PBEsol predicts that Sc3CoPt2 (P4/mmm) (+0.75% biaxial strain in the (001) plane) has a volume of 16.6 Å³/atom.

PBEsol predicts that Pb$_{6}$S$_{2}$SeTe$_{3}$ (Pmmm, orthorhombic) has a volume of 30.3 Å³/atom.

rev-vdW-DF2 gives stannic selenide (R$\bar{3}$m, rhombohedral) a volume of 26.4 Å³/atom. Measurements on SnSe2 (P-3m1) find a volume of 25.64 Å³/atom (diffraction).

SevenNet-l3i5 (machine-learned potential) predicts that DyCu2Si2 (I4/mmm) (+1% uniaxial strain along [001]) has a volume of 15.8 Å³/atom.